Computed values

Q: What does SCAN+rVV10 give for K3YNb2O8 (P-3m1)?
A: The average volume per atom is 17.1 A^3/atom.

Task: estimate the hybrid DFT (HSE06) result for Cu7AgP4 (P-43m).
Answer: average volume per atom 14.4 A^3/atom

Task: estimate the DFT (r2SCAN) result for cubic ordered Mg0.25Cd0.75S (P-43m).
Answer: average volume per atom 24.7 A^3/atom

Q: What does PET-MAD-S 1.6+D3(BJ) (machine-learned potential) give for CsRbLi4AsP (Pmm2)?
A: The average volume per atom is 24.3 A^3/atom.

Q: What does DFT (LDA) give for rhombohedral ClCsF6 (R-3) (+1.6% (0001) biaxial strain)?
A: The average volume per atom is 15.8 A^3/atom.

Task: estimate the GFN1-xTB (tight binding) result for orthorhombic ordered Ga0.5Al0.5As0.75Sb0.25 (Cmm2) (uniaxially strained by +1% along [010]).
Answer: average volume per atom 24.0 A^3/atom

Q: What does DFT (r2SCAN) give for tetragonal tungsten digermanide (I4/mmm) (uniaxially strained by +1.5% along [100])?
A: The average volume per atom is 15.2 A^3/atom.

Task: estimate the DFT-PBEsol result for rhombohedral Br6GeK2Pb (R3) (at 3 gigapascals).
Answer: average volume per atom 30.3 A^3/atom

Q: What does DFT (r2SCAN) give for Ti2PdN (P63/mmc)?
A: The average volume per atom is 12.7 A^3/atom.

As measured, unstrained BiKO2 (C2/c) has a volume of 18.92 Å³/atom (diffraction).
Task: estimate the DFT (LDA) result for monoclinic BiKO2 (C2/c) (+1% (010) biaxial strain) (remark: doubtful: it relaxed to a cell whose proportions differ from the given one's by over 8%).
Answer: average volume per atom 17.4 A^3/atom

Q: What does DFT (r2SCAN) give for YSc2Cu3O6 (C2/m)?
A: The average volume per atom is 13.5 A^3/atom.

Q: What does PET-MAD-S 1.6 (machine-learned potential) give for In2Al2AsSb3 (R3m)?
A: The average volume per atom is 30.5 A^3/atom.

Q: What does rev-vdW-DF2 give for Bi2S2Te (C2/m) (-1.5% uniaxial strain along [100])?
A: The average volume per atom is 29.2 A^3/atom.

Q: What does MACE-MPA-0 (machine-learned potential) give for hexagonal Al3CoGa2Sc3 (P-62m)?
A: The average volume per atom is 17.1 A^3/atom.

Q: What does DFT (r2SCAN) give for trigonal Ag2BaMgO8V2 (P-3) (uniaxially strained by +1.5% along [1-100])?
A: The average volume per atom is 13.6 A^3/atom.

Task: estimate the optB88-vdW result for monoclinic ordered Hf0.5Ti0.5Se2 (P2/m) (at 1 gigapascals).
Answer: average volume per atom 23.1 A^3/atom